DFT results

Crystal, Space group, System, Method, Remark, Result, experiment
Zn5Cu4, I4/mmm, under 12 GPa pressure, SevenNet-l3i5 (machine-learned potential), doubtful: it relaxed to a cell whose proportions differ from the given one's by over 8%, volume 12.1 Å³/atom, -
RuTi, R-3m, -, AM05, -, volume 14.2 Å³/atom, RuTi (Pm-3m): volume = 14.47 Å³/atom (diffraction)
Mg2STe, R3m, -, PBEsol, without LO-TO splitting, top optical phonon 344 cm-1, -
CsSnGaF6, P1, "ε_[001] = -3.6%, uniaxial", SG4, -, "energy relative to the unstrained cell 1.785 meV/atom; uniaxial stress, positive in tension -0.489 GPa", -
Ba6ZrO8, Fm-3m, -, LDA, doubtful: it includes the strain energy of another functional's geometry, energy of formation -3.12 eV/atom, -
RbLuO2, P63/mmc, -, PBEsol, -, shear modulus (Hill average) 54.06 GPa; Young's modulus (Hill average) 135.6 GPa; elastic constant C11 200.9 GPa; elastic constant C12 55.80 GPa; elastic constant C13 36.68 GPa, -
In6WO12, R-3, -3.6% uniaxial strain along [0001], EV93, -, mean electronic relative permittivity 4.834; long-wavelength refractive index (mean over directions) 2.199; birefringence (extraordinary less ordinary index) -0.073, -
PtNiGeSi, Pmm2, under 2.5 GPa pressure, PBEsol, -, volume 13.5 Å³/atom, -